Q: What does DFT (r2SCAN) give for Sr2ZrNbO6 (P4/mmm)?
A: The a-axis lattice constant is 4.093 Å, the c lattice constant is 8.200 Å, the mass density is 5.503 g/cm^3, the mean NN distance is 2.202 Å, the minimum first-shell coordination distance d$_{min}$ of O is 2.007 Å and the maximum first-shell O–neighbour separation r$_{max}$ is 2.093 Å.

Task: estimate the r2SCAN+D3(BJ) result for ordered WS$_{0.75}$Se$_{1.25}$ (P3m1) (+2.25% uniaxial strain along [0001]).
Answer: a-axis lattice constant 3.246 Å, c lattice constant 26.24 Å, mass density 8.508 g/cm^3, mean NN distance 2.480 Å, minimum first-shell coordination distance d$_{min}$ of W 2.416 Å and maximum first-shell W–neighbour separation r$_{max}$ 2.529 Å

Task: estimate the DFT (PBEsol) result for Hf$_{3}$GeO$_{8}$ (Pmm2) (at 3 GPa).
Answer: a-axis lattice constant 3.473 Å, b 6.994 Å, c lattice constant 5.204 Å, mass density 9.669 g/cm^3, mean NN distance 1.946 Å and minimum first-shell coordination distance d$_{min}$ of Ge 1.833 Å

Experiment gives BeSO4 (I-4) at ambient pressure a = 4.49, c = 6.9 Å (diffraction). Experiment gives BeSO4 (α, tetragonal, I-4) at ambient pressure a density of 2.44 g/cm³.
Task: estimate the DFT (PBE) result for BeSO4 (I-4) (at 8 GPa).
Answer: a-axis lattice constant 4.195 Å, c lattice constant 6.956 Å, mass density 2.851 g/cm^3, mean NN distance 1.499 Å, minimum first-shell coordination distance d$_{min}$ of S 1.478 Å and maximum first-shell S–neighbour separation r$_{max}$ 1.478 Å

Task: estimate the DFT (PBEsol) result for BaSrTi$_{2}$O$_{6}$ (R3m) (-1% biaxial strain in the (0001) plane).
Answer: a-axis lattice constant 5.518 Å, c lattice constant 13.74 Å, mass density 5.728 g/cm^3, mean NN distance 2.069 Å, minimum first-shell coordination distance d$_{min}$ of Sr 2.711 Å and maximum first-shell Sr–neighbour separation r$_{max}$ 2.870 Å

Q: What does DFT (PBEsol) give for Ta$_{8}$N$_{5}$ (P4/mmm)?
A: The a-axis lattice constant is 4.310 Å, the c lattice constant is 8.678 Å, the mass density is 15.63 g/cm^3 and the mean NN distance is 2.159 Å.

Q: What does DFT (PBEsol) give for Ba$_{2}$ZrHfO$_{6}$ (P4/mmm) (at 8 GPa)?
A: The a-axis lattice constant is 5.817 Å, the c lattice constant is 4.112 Å, the mass density is 7.642 g/cm^3, the mean NN distance is 2.222 Å and the average nearest-neighbor distance at the 6-coordinate Hf site is 2.050 Å.

Q: What does DFT (PBEsol) give for PtPdNi$_{2}$Ge$_{4}$ (Pm) (-2.25% uniaxial strain along [010])?
A: The a-axis lattice constant is 5.527 Å, the b is 3.474 Å, the c lattice constant is 6.055 Å, the mass density is 10.13 g/cm^3, the mean NN distance is 2.387 Å and the minimum first-shell coordination distance d$_{min}$ of Pt is 2.491 Å.